DFT results

MACE-MPA-0 (machine-learned potential) run on SrMgCuBi2 (space group P3m1) finished: formation energy = -0.33 eV atom⁻¹
r2SCAN meta-GGA run on CdZn2STe2 (space group Cm, No. 8) (remark: without LO-TO splitting) finished: ω_max(Γ) = 292 cm⁻¹
r²SCAN+D3(BJ) run on W2SeTe3 (space group Pm, No. 6) finished: average volume per atom = 24.9 A^3/atom
MACE-MPA-0 (machine-learned potential) run on In2GeSiO7 (space group Cm, No. 8), (001) biaxial strain, ε = -2% finished: strain energy per atom = 5.157 meV atom⁻¹, direction-averaged in-plane stress σip (positive for tension) = -3.139 GPa
DFT (PBE) run on technetium mononitride (space group Pm-3m, No. 221) finished: ρ = 8.509 g/cm3, mean nearest-neighbor separation = 2.016 Å, lattice parameter a = 4.031 Å, shortest interatomic distance involving Tc = 2.016 Å
GFN1-xTB (tight binding) run on rock-salt titanium carbide, pressure: 8 GPa finished: average volume per atom = 9.5 A^3/atom [experimental value: TiC (Fm-3m) at ambient pressure: volume = 10.13 Å³/atom (diffraction)]
r2SCAN meta-GGA run on SrPbHf2O6 (space group I-42m, No. 121) (remark: doubtful: it includes the strain energy of another functional's geometry) finished: formation energy = -3.31 eV atom⁻¹
DFT (PBEsol) run on Li3Cu4NbO8 (space group C2/m, No. 12), -2.4% uniaxial strain parallel to [001] finished: lattice parameter a = 10.87 Å, b = 5.681 Å, unit cell dimension c = 5.690 Å, ρ = 5.431 g/cm3, mean nearest-neighbor separation = 1.978 Å, shortest O–X distance (X in the first shell) = 1.941 Å